DFT results

Compound & Space group & System & Method & Remark & Result & lab value \\
\hline
L10 NiFe & P4/mmm, No. 123 & - & MEAM (force field) & without LO-TO splitting & ω$_{max}$(Γ) 263 cm^-1 & - \\
rhombohedral MgSc & R$\bar{3}$m, No. 166 & - & PET-OMat-S (machine-learned potential) & - & formation energy 0.02 eV/atom & - \\
AlN & - & two-dimensional crystal, uniaxial ε = +1.6% along the shortest lattice translation & GGA-PBEsol & - & electron affinity (EA) 2.48 eV & - \\
rhombohedral Ti$_2$Nb$_3$N$_5$ & R$\bar{3}$m, No. 166 & - & GGA-PBE & - & lowest optical phonon frequency at Γ (imaginary shown as negative) 112.6 cm^-1 & - \\
L12 Ni$_3$Si & - & in the Ni$_3$Ge lattice & LDA & doubtful & DOS within ~0.2 eV of E$_F$ 0.454 states/eV per atom & - \\
rhombohedral MgSiP$_2$ & R$\bar{3}$m, No. 166 & - & GGA-PBE & - & electronic DOS g(E$_F$) 0.413 states/eV per atom; mean Fermi velocity ⟨v$_F$⟩ 8.307 10⁵ m/s & - \\
rutile MnO$_2$ & - & - & LDA & - & volume 8.8 Å3/atom & volume 9.25 Å³/atom (diffraction) \\
rhombohedral MgZnHf$_2$O$_6$ & R3, No. 146 & - & HSE06@PBE & - & calculated lowest direct band-gap energy E$_{dir}$ 6.082 eV & - \\
Zr$_2$TeS$_2$Se & - & two-dimensional crystal, in the Sn$_2$TeS$_2$Se lattice & GGA-PBE & - & work function φ 5.06 eV & - \\
rhombohedral Ga$_2$Al$_5$As$_5$Sb$_2$ & R3m, No. 160 & - & PET-OMAD-S (machine-learned potential) & - & formation energy -0.32 eV/atom & - \\
orthorhombic Co$_5$Ni$_3$Si$_2$Ge$_2$ & Pmm2, No. 25 & - & r²SCAN & doubtful & DOS within ~0.4 eV of E$_F$ 0.670 states/eV per atom; spin polarization near the Fermi level -7.55 %; highest spin moment of any atom 1.309 μ_B & - \\
monoclinic HfWTe$_4$ & P2/m, No. 10 & - & rev-vdW-DF2 & - & formation energy -0.30 eV/atom & - \\
FePt2Pd & Pmmm & - & GGA-PBE & doubtful: it includes the strain energy of another functional's geometry & formation energy -0.15 eV/atom & - \\
tetragonal TiNbRu$_4$Al$_2$ & P4/mmm, No. 123 & +2% equibiaxial strain in (001) & PET-OMAD-S (machine-learned potential) & - & volume 14.4 Å3/atom & - \\
rhombohedral SrAg$_4$SbBi & R3m, No. 160 & - & SevenNet-0 (machine-learned potential) & - & elastic stiffness c44 8.01 GPa & - \\
VPtSe2Te2 & P2/m & - & PBE+D3(BJ) & - & DOS within ~0.2 eV of E$_F$ 0.458 states/eV per atom; spin polarization near the Fermi level 49.56 %; highest spin moment of any atom 1.465 μ_B & - \\
orthorhombic AlNbTe$_4$ & I222, No. 23 & shear strain of +2.25% between the [010] and [001] directions & rev-vdW-DF2 & - & E(ε) − E(0) 0.465 meV/atom; shearing stress (τ) 0.185 GPa & - \\
hexagonal CaTe & P6$_3$/mmc, No. 194 & - & GGA-PBEsol & - & lowest optical phonon frequency at Γ (imaginary shown as negative) 55.11 cm^-1; ⟨ε$_∞$⟩ 5.118; orientationally averaged refractive index in the long-wavelength limit 2.262; birefringence (n$_e$ − n$_o$) 0.276 & - \\
trigonal PbSiGe$_2$ & P3m1, No. 156 & - & GGA-PBE & - & volume 27.5 Å3/atom & - \\
zinc-blende GaN & F$\bar{4}$3m, No. 216 & - & GW (G0W0@PBE) & - & calculated band gap 2.59 eV & band gap 3.3 eV (cubic) \\
CdSnO3 & Cm & - & r²SCAN & doubtful: it includes the strain energy of another functional's geometry & formation energy -1.38 eV/atom & - \\
trigonal YScInN$_3$ & P3m1, No. 156 & - & GGA-PBE & - & elastic stiffness c33 325.6 GPa; elastic stiffness c44 78.53 GPa & - \\
tetragonal BaPbSn$_2$O$_6$ & P4/mmm, No. 123 & - & HSEsol & - & calculated band gap 2.67 eV & - \\
hexagonal Co$_6$TiSiGe$_5$ & P6mm, No. 183 & - & GGA-PBE & - & DOS within ~0.4 eV of E$_F$ 0.730 states/eV per atom; spin polarization near the Fermi level -1.10 %; highest spin moment of any atom 0.172 μ_B & - \\